Computed values

Calculations on tetragonal Al2NbMo (No. 123) with LDA yield a formation energy from the elements of -0.2 eV per atom.

Calculations on monoclinic Nb5Ta (No. 12) with PET-MAD-S 1.6 (machine-learned potential) yield an average volume per atom of 18 Å³ per atom.

Calculations on rhombohedral ZnSiN2 (No. 166) with mBJ yield a harmonic mean of the directional hole effective masses of 0.738 m0.

With HSE06, we obtain for InAl3P3As (Pmm2) (on the lattice of GaAl3P3As) a calculated lowest direct band-gap energy E_dir of 2.144 eV.

Calculations on orthorhombic Sn3Pt4Ti4Si (No. 25) with WC (remark: doubtful: it includes the strain energy of another functional's geometry) yield a formation energy from the elements of -0.8 eV per atom.

With SevenNet-0 (machine-learned potential), we obtain for hexagonal AlAuLa (No. 189) a Voigt–Reuss–Hill shear modulus of 13.86 GPa, a polycrystalline Young's modulus (Hill) of 39.12 GPa, a C11 of 83.42 GPa, a C12 of 58.58 GPa, a C13 of 72.93 GPa and a C33 of 112.5 GPa.

With r2SCAN, we obtain for trigonal SnGa2Ni2 (No. 164) a formation energy from the elements of -0.2 eV per atom.

Calculations on rhombohedral MoV2N3 (No. 155) with PBEsol yield a DOS within ~0.4 eV of E_F of 0.396 states/eV per atom, a Voigt–Reuss–Hill shear modulus of 261.3 GPa, a polycrystalline Young's modulus (Hill) of 634.2 GPa, a highest Γ-point phonon frequency of the simulation cell of 649.3 1/cm, an energy of mixing ΔE_mix (reference states: MoN and VN, both in space group P-6m2) of -41.20 meV/atom and a polycrystalline Poisson's ratio ν (Hill average) of 0.214.

Calculations on tetragonal RhTi2 (No. 139) (-1% strain applied along the [001] axis) with PBEsol (remark: without LO-TO splitting) yield a highest Γ-point phonon frequency of 348 1/cm.

With r2SCAN, we obtain for cubic PbHf3O8 (No. 215) a calculated density of 10.62 g/cm³, a nearest-neighbor distance averaged over all atoms of 2.109 Å, a unit-cell edge length a of 5.145 Å and a Pb-site bond length averaged over the 4 nearest neighbours of 2.064 Å.

Calculations on rhombohedral CsClF6 (No. 148) (under biaxial strain of +1.6% in the (0001) plane) with r2SCAN+D3(BJ)-ATM yield a lowest zone-center optical phonon frequency (negative if imaginary) of 58.90 1/cm, a relative permittivity ε_r (electronic contribution, averaged over directions) of 2.403, a long-wavelength refractive index n_∞ averaged over polarisation directions of 1.550 and a birefringence (n_e − n_o) of 0.021.

With r2SCAN, we obtain for orthorhombic InYLaGe (No. 38) a DOS within ~0.4 eV of E_F of 0.689 states/eV per atom and a highest Γ-point phonon frequency of the simulation cell of 169.8 1/cm.

With PBEsol, we obtain for orthorhombic Pt5V3 (No. 38) an average volume per atom of 14 Å³ per atom.

With HSE06, we obtain for hexagonal ZrTi3C4 (No. 187) a calculated band gap of 0.0 eV.

Calculations on BeCd2S2Se (Imm2) with PET-OMAD-S (machine-learned potential) yield a bulk modulus B_0 of 65 GPa.

With PBEsol, we obtain for t-HfO2 (under biaxial strain of +2.4% in the (100) plane) an average volume per atom of 11 Å³ per atom. Experiment gives unstrained HfO2 (P21/c) a volume of 11.53 Å³/atom (diffraction).

Calculations on tetragonal PbBa4O5 (No. 79) (under biaxial strain of +2% in the (001) plane) with HSE06 yield a calculated lowest direct band-gap energy E_dir of 3.916 eV.

Calculations on trigonal Al2SrC2 (No. 164) (under biaxial strain of +2.4% in the (0001) plane) with LMBJ yield a calculated band gap of 1.1 eV.

With PBEsol, we obtain for tetragonal Ag2MgBaSi (No. 119) (remark: without LO-TO splitting) a highest Γ-point phonon frequency of 230 1/cm.

With PBEsol, we obtain for orthorhombic W2TiC2 (No. 71) a Debye temperature from elastic constants of 513.2 K.

Calculations on tetragonal AlBN2 (No. 115) with r2SCAN (remark: doubtful) yield a harmonic mean of the directional hole effective masses of 0.719 m0.

Calculations on trigonal Ni2IrRu3 (No. 156) with vdW-DF yield a formation energy from the elements of 0.0 eV per atom.

With PBEsol, we obtain for zinc-blende AlAs (F-43m) a calculated lowest direct band-gap energy E_dir of 1.869 eV. When it is measured, the smallest direct gap is 3.02 eV (300 K).

With M06-2X, we obtain for rhombohedral Bi2CdK4 (No. 166) a calculated band gap of 2.4 eV.